First-principles data

* triclinic BaVSn2F8 in P-1, (0 1 0) surface plane, 16.5 Å thick film: r2SCAN mean NN distance 2.127 Å, film thickness measured between the outermost atomic centers 15.17 Å, shortest interatomic distance 2.015 Å
* monoclinic Sn5S6Se4 in C2/m: PET-OMat-S+D3(BJ) (machine-learned potential) isotropic shear modulus μ (Hill approximation) 17.92 GPa, Young's modulus (Voigt–Reuss–Hill average) 45.15 GPa, Poisson's ratio νH in the Hill approximation 0.260
* tetragonal Sc3Co2Pd in P4/mmm, (1 1 0) surface plane, 6.7 Å thick film: LDA largest local spin magnetic moment μ_spin 0.009 Bohr magnetons
* tetragonal Zr2MnRh in P4/mmm, (1 1 0) surface plane, 9.0 Å thick film: HSE06 (remark: doubtful) work function Φ 3.93 eV
* tetragonal Fe2TlS2 in I4/mmm, (1 0 0) surface plane, 3.6 Å thick film: HSE06 (remark: doubtful: it includes the strain energy of another functional's geometry) surface energy per unit area 0.89 J/m2
* monoclinic LiPbBr3 in P21/m, Ga substitutional on Pb, 1 of 6 replaced: MS1 (remark: doubtful: it includes the strain energy of another functional's geometry) substitution energy E_sub 1.45 eV
* LaSeF in P63/mmc, (11-20) surface, 4.2 Å film: LDA valence band maximum below the vacuum level 6.20 eV
* NbCo2Cu in Fm-3m: HSE06 (remark: doubtful: it includes the strain energy of another functional's geometry) heat of formation 0.25 eV per atom
* Mg5S3Se2 in Immm: HSE06 computed energy gap 2.87 eV
* orthorhombic Zn2GaNO2 in Cmc21: vdW-DF3-opt1 direction-averaged hole mass mh (harmonic mean) 0.445 m0
* tetragonal LaRhPdGa2 in P4/nmm, (1 0 0) surface plane, 8.7 Å thick film: HSE06 electronic DOS in a window of about ±0.2 eV centered on the Fermi energy 0.588 states/eV per atom
* monoclinic FeIr4Co3 in C2/m, Ni substitutional on Ir, 1 of 16 replaced: HSE12s electronic DOS in a window of about ±0.4 eV centered on the Fermi energy 0.503 states/eV per atom, spin polarization near the Fermi level -13.53 %, net spin magnetic moment per cell 51.68 Bohr magnetons, largest local spin magnetic moment μ_spin 3.732 Bohr magnetons
* PbSb2O6 in P-31m: r2SCAN-L V/N 14.8 Å³ per atom [experiment: volume = 14.49 Å³/atom (diffraction)]
* monoclinic Hf2TiS4Se2 in C2/m: SevenNet-0+D3(BJ) (machine-learned potential) (remark: without LO-TO splitting) highest Γ-point phonon frequency 335 1/cm
* monoclinic germanium dioxide (GeO2) in Cc: MACE-MPA-0+D3(BJ) (machine-learned potential) heat of formation -1.80 eV per atom [experiment: GeO2 (phase not stated): formation enthalpy = -131.7 kcal/mol, or -1.904 eV/atom (298 K)]
* B20 PtAl in P213, Ge substituting for Al, 1 in 16: rVV10 electronic DOS in a window of about ±0.4 eV centered on the Fermi energy 0.134 states/eV per atom